Simulation summary

- ScHI2 in R3m, strained +4.5% in shear between [1-100] and [0001]: HSE06+D3 (remark: doubtful) electron effective mass m* 1.00 m0
- Na2LiBi3ZrS8 in C2/m: PET-OMat-S (machine-learned potential) average volume per atom 24.6 Å3/atom
- LaBiO2 in R-3m: GGA-PBEsol ΔEf -2.36 eV/atom
- Ba2HfBiO6 in P-1, (010)-plane biaxial strain: -1.6%: MACE-MPA-0 (machine-learned potential) average volume per atom 15.7 Å3/atom
- Pt2Ag3 in I4/mmm: GGA-PBEsol average DOS within approximately ±0.2 eV of the Fermi level 0.502 states/eV per atom, G_VRH 47.12 GPa, modulus of elasticity (Hill average) 129.7 GPa, elastic stiffness coefficient c11 276.0 GPa, elastic stiffness coefficient c12 111.8 GPa, elastic stiffness coefficient c13 149.3 GPa
- 2H-WS2 in P63/mmc: r²SCAN+D3(BJ) average volume per atom 18.0 Å3/atom [expt.: volume = 17.68 Å³/atom (diffraction)]
- Pb5Sn2Te7 in Immm, Immm ordered phase, 29% dissimilar pairs: MACE-MPA-0 (machine-learned potential) average volume per atom 34.7 Å3/atom
- Ti4NO in I41md: HSE average DOS within approximately ±0.4 eV of the Fermi level 0.381 states/eV per atom
- Cu2Ge in Fm-3m: r²SCAN+rVV10 (remark: doubtful: it includes the strain energy of another functional's geometry) ΔEf 0.16 eV/atom
- SrRh2S6 in P-31m: HSE ΔEf -0.59 eV/atom
- Ti3MoAl2 in P-3m1, uniaxial strain ε = +0.75% along [0001]: HSE computed VBM–CBM gap 0.00 eV
- SrZrTeO6 in P312: HLE17 computed minimum direct energy gap 3.534 eV